Calculated properties

B3 aluminum antimonide was studied in r2SCAN0, where its calculated band gap equals 2.53 eV. As measured, AlSb (F-43m) has a band gap of 1.65 eV (300 K). Within PET-MAD (a learned potential that was trained on r2SCAN), at its own relaxed structure and not DFT's, sodium metaborate (space group No. 167) is found to have a volume of 10.7 Å³/atom. Experimentally, NaBO2 (R-3c) has a volume of 11.08 Å³/atom (diffraction).